formula & symmetry & case & experiment & method & calculated VBM–CBM gap [eV] \\
\hline
GeSiCSn & I2$_{1}$2$_{1}$2$_{1}$ & +2% axial strain in the [010] direction & - & HSEsol & 0.96 \\
Zr$_{2}$TiWSi$_{4}$ & Pm & +1.5% isotropic strain within the (001) plane & - & r2SCAN & 0.00 \\
pentaniobium trisilicide (Nb$_{5}$Si$_{3}$) & I4/mcm & +1.5% axial strain in the [100] direction & unstrained Nb5Si3 (I4/mcm): band gap = 0 eV (metallic, no gap) & HISS & 0.00 \\
CaMgNiGa$_{2}$ & P4/mmm & - & - & HSE06 & 0.00 \\
copper indium diselenide (CuInSe$_{2}$) & R$\bar{3}$m & - & CuInSe2 (chalcopyrite, I-42d): band gap = 1.04 eV (300 K) & vdW-DF-C09 & 0.00 \\
Be2Ag4SiGeS8 & Amm2 & - & - & PBEsol & 0.83 \\
BaGa$_{2}$HfO$_{6}$ & R$\bar{3}$ & - & - & HSE06 & 5.12 \\
K$_{2}$MnGeF$_{6}$ & R$\bar{3}$ & - & - & evGW0@r2SCAN & 5.59 \\
ordered Rb$_{0.4}$Na$_{0.6}$Br & C2/m & - & - & HSE06 & 5.17 \\
YBr3 & P63/m & - & - & HSE06 & 4.07 \\
HfPd$_{9}$Sn$_{2}$ & P4/mmm & - & - & HISS & 0.00 \\
C18Br6 & Fdd2 & at 1.5 GPa & - & LDA & 1.21 \\
LiAgGa$_{2}$Se$_{4}$ & I$\bar{4}$ & - & Li0.5Ag0.5GaSe2 (alloy, I-42d): band gap = 2.2 eV & r2SCAN & 1.78 \\
Rb4TeSSe4 & Cm & - & - & LDA & 0.75 \\
MoRu$_{6}$Co$_{3}$ & P3m1 & +3% isotropic strain within the (10$\bar{1}$0) plane & - & HSE06 & 0.00 \\
Sn2BAs & Cmcm & - & - & HSE06 & 0.00 \\
Ti$_{3}$AuIn$_{2}$ & P4/mmm & +1.5% isotropic strain within the (001) plane & - & rSCAN & 0.00 \\
BaLa$_{2}$Nb$_{2}$O$_{9}$ & I4/mmm & +1% axial strain in the [100] direction & - & HSE06 & 2.94 \\
ordered MgSe$_{0.125}$Te$_{0.875}$ & Pmm2 & +3% axial strain in the [010] direction & - & PBEsol & 2.06 \\
Pb$_{2}$Zn$_{2}$S$_{3}$Te & Amm2 & - & - & HSE06 & 0.99 \\
dizirconium silicide (Zr$_{2}$Si) & Pnma & +1.2% isotropic strain within the (001) plane & unstrained Zr2Si (tetragonal, I4/mcm): band gap = 0 eV (metallic, no gap) & PBEsol & 0.00 \\
wurtzite zinc(II) selenide & - & - & band gap = 2.8 eV (wurtzite) & HISS & 2.91 \\
YAB (YAl3B4O12) & R32 & - & optical gap = 7.5 eV (ultraviolet transmission cutoff) & HSE12s & 7.79 \\
Rb$_{2}$NaCrI$_{6}$ & P$\bar{3}$m1 & - & - & r2SCAN0 & 2.80 \\
InHO & P$\bar{1}$ & - & - & r2SCAN+D3(BJ) & 0.60 \\
TiAu4 & I4/m & +3% uniaxial strain along [110] & - & HSE12 & 0.00 \\
ScI3 & P63/m & started as P63/m & - & DSH & 3.88 \\
CaOF & C2/m & +1.2% isotropic strain within the (001) plane & - & B3LYP & 6.07 \\
Cu$_{2}$PbSnSeTe$_{3}$ & Ama2 & using the Cu$_{2}$CdSnSeTe$_{3}$ cell parameters & - & HSE06 & 1.09 \\
HfFeRhAl & F$\bar{4}$3m & - & - & r2SCAN & 0.28 \\
CrZn$_{3}$Se$_{4}$ & P$\bar{4}$3m & ferromagnetic (110) planes stacked antiferromagnetically & - & PBEsol & 0.00 \\
RbPbRhF6 & F-43m & - & - & r2SCAN & 2.47 \\